DFT results

formula, space group, system, measured, method, volume [Å³ per atom]
spinel CdLu₂S₄, -, -0.8% biaxial strain in the (001) plane, unstrained CdLu2S4 (Fd-3m): volume = 23.41 Å³/atom (diffraction), GGA-PBE, 24.4
BaSi₂, P6/mmm, -, volume = 26.87 Å³/atom (diffraction), GGA-PBE, 25.6
CuGaInO₄, Imma, -, -, GGA-PBE, 12.0
AlHfN₃Ti₃, P3̄m1, -1% uniaxial strain along [0001], -, LDA, 11.3